trigonal ordered Hf<sub>0.5</sub>Zr<sub>0.5</sub>Cl<sub>3</sub> (P312, #149) (pressurized to 3 GPa) was studied in LDA, where its volume equals 20 Å³/atom.
Within vdW-DF-cx, orthorhombic NaAgH<sub>2</sub>O<sub>2</sub> (Pma2, #28) (+2.4% (010) biaxial strain, out-of-plane dimension fixed) (remark: doubtful) is found to have a hole mass (harmonic mean over directions) of 2.437 m_e.
Within GGA-PBE, trigonal Ti<sub>3</sub>Ir<sub>3</sub>Ge<sub>2</sub>Si (P3, #143) is found to have an energy of formation of -0.8 eV/atom.
orthorhombic InB<sub>3</sub>N<sub>4</sub> (Amm2, #38) was studied in rVV10, where its density equals 3.589 g/cm³, its mean distance to the nearest neighbour equals 1.547 Å, its lattice constant a equals 2.689 Å, its lattice constant b equals 13.43 Å, its lattice constant c equals 10.41 Å and its mean distance from the In site to its 3 nearest neighbours equals 1.903 Å.
rhombohedral Mn<sub>2</sub>Ni<sub>4</sub>InSb (R-3m, #166) was studied in PET-OMat-S (machine-learned potential), where its shear modulus (Hill average) equals 29.25 GPa, its Young's modulus (Hill average) equals 81.76 GPa, its elastic constant C11 equals 212.5 GPa, its elastic constant C12 equals 106.2 GPa, its elastic constant C13 equals 80.79 GPa and its elastic constant C33 equals 239.0 GPa.
body-centered cubic Mo was studied in PW91, where its volume equals 16 Å³/atom. In the lab, Mo (Im-3m) shows a volume of 15.57 Å³/atom (diffraction).
cubic Ti<sub>3</sub>NbN<sub>4</sub> (Pm-3m, #221) was studied in GGA-PBE (remark: without LO-TO splitting), where its top optical phonon equals 550 cm-1.
Within PET-OMat-S (machine-learned potential), 4H-Ge (biaxial ε<sub>∥</sub> = +3%, (0001) plane) is found to have an energy relative to the unstrained cell of 17.23 meV/atom and a mean in-plane stress, positive in tension of 3.633 GPa.
tetragonal BaSrTiRuO<sub>6</sub> (P4mm, #99) (biaxial ε<sub>∥</sub> = -2.25%, (110) plane) was studied in LDA, where its calculated band gap equals 0.0 eV.
hexagonal GaTe (P63/mmc) was studied in r²SCAN+D3(BJ), where its volume equals 30 Å³/atom. In the lab, GaTe (C2/m) shows a volume of 29.94 Å³/atom (diffraction).
rhombohedral La<sub>2</sub>PbSnO<sub>6</sub> (R-3, #148) (same cell size and shape as La<sub>2</sub>PbTiO<sub>6</sub>) was studied in GGA-PBEsol, where its calculated band gap equals 2.0 eV.
GeBiSb3Te7 (P3m1) was studied in rVV10, where its calculated band gap equals 0.2 eV.
Within PET-MAD-S 1.6 (machine-learned potential), Hg3SSeTe (P3m1) is found to have an elastic constant C44 of 10.72 GPa, a Poisson's ratio (Hill average) of 0.365, a longitudinal speed of sound in a polycrystal of 2.834 km/s, a transverse speed of sound in a polycrystal of 1.305 km/s and an elastic Debye temperature of 140.3 K.
Within GGA-PBE, cubic PbS (Fm-3m, #225) (same cell size and shape as PbSe) is found to have a bulk modulus of 33 GPa. Measurements on unstrained PbS (Fm-3m) find a bulk modulus of 62 GPa (298 K, adiabatic).
Within GGA-PBEsol, a nanosheet of NbSnSe<sub>4</sub> (same cell size and shape as VSnSe<sub>4</sub>) is found to have a work function of 5.2 eV.
Within SevenNet-0 (machine-learned potential), In3Li5O4 (C2/m) is found to have a volume of 15 Å³/atom.
Within r²SCAN+D3(BJ), hexagonal InB<sub>5</sub>N<sub>6</sub> (P-62m, #189) is found to have a volume of 10 Å³/atom.
Within r²SCAN, cubic Ag (Fm-3m, #225) is found to have a volume of 17 Å³/atom. Measurements on Ag (Fm-3m) find a volume of 17.06 Å³/atom (diffraction).
Within GGA-PBE, monoclinic Sc<sub>2</sub>InAlN<sub>4</sub> (P2/m, #10) (+2.25% uniaxial deformation along [001]) is found to have a longest distance from Sc to its first shell of neighbours of 2.350 Å and a mean transverse strain of -0.486 %.
orthorhombic Co<sub>2</sub>NiSi<sub>6</sub> (Cmmm, #65) was studied in GGA-PBE, where its density equals 4.926 g/cm³, its mean distance to the nearest neighbour equals 2.317 Å, its lattice constant a equals 5.373 Å, its lattice constant b equals 16.14 Å and its lattice constant c equals 5.367 Å.
2H-InAs was studied in GFN1-xTB (tight binding), where its shear modulus (Hill average) equals 13.67 GPa, its Young's modulus (Hill average) equals 37.77 GPa, its elastic constant C11 equals 71.48 GPa, its elastic constant C12 equals 46.75 GPa, its elastic constant C13 equals 38.05 GPa and its elastic constant C33 equals 91.07 GPa. In experiments on InAs (F-43m), the shear modulus is 29.5 GPa (isotropic average of measured elastic constants) and the Young's modulus is 74 GPa.
cubic Y<sub>2</sub>ZnSe<sub>4</sub> (Fd-3m, #227) was studied in r²SCAN, where its lowest optical phonon at the zone centre (negative if imaginary) equals 53.63 cm⁻¹.
Within PET-OMat-S (machine-learned potential), orthorhombic LaNiIn<sub>2</sub> (Cmmm, #65) is found to have a bulk modulus of 69 GPa.
rhombohedral ZnGeN<sub>2</sub> (R3m, #160) (pressurized to 5 GPa) was studied in vdW-DF-cx, where its calculated band gap equals 0.0 eV. Experimentally, ZnGeN2 (orthorhombic, Pna21) at ambient pressure has a band gap of 3.3 eV.
Within revPBE, rhombohedral PdAu (R-3m, #166) (biaxial ε<sub>∥</sub> = +2.25%, (10-10) plane) is found to have a calculated band gap of 0.0 eV.
Within GGA-PBE, monoclinic Pt<sub>3</sub>PdGeSi<sub>3</sub> (Pm, #6) is found to have a volume of 16 Å³/atom.
tetragonal MnO<sub>2</sub> (P4<sub>2</sub>nm, #102) (pressurized to 8 GPa) was studied in LDA, where its largest spin moment on one atom equals 2.597 μB. As measured, MnO2 (rutile, P42/mnm) at ambient pressure has an ordered moment of 2.34 μB (for Mn, neutron scattering).
tetragonal Cs<sub>3</sub>CdBr<sub>5</sub> (I4/mcm, #140) was studied in LDA, where its energy of formation equals -1.8 eV/atom.
ZnO (F-43m) was studied in SevenNet-0+D3(BJ) (machine-learned potential), where its energy of formation equals -1.5 eV/atom. In the lab, ZnO (hexagonal, P63mc) shows a formation enthalpy of -350.5 kJ/mol (298 K).
Within PW91, Na4SSe (Amm2) is found to have a mean electron mass of 0.23 m_e.
orthorhombic Nd<sub>4</sub>Ni<sub>13</sub>B<sub>4</sub> (Cmmm, #65) was studied in GGA-PBE, where its volume equals 14 Å³/atom.
Within GFN1-xTB (tight binding), cubic Sn (Fm-3m, #225) is found to have an energy relative to the diamond structure of -1221 meV/atom.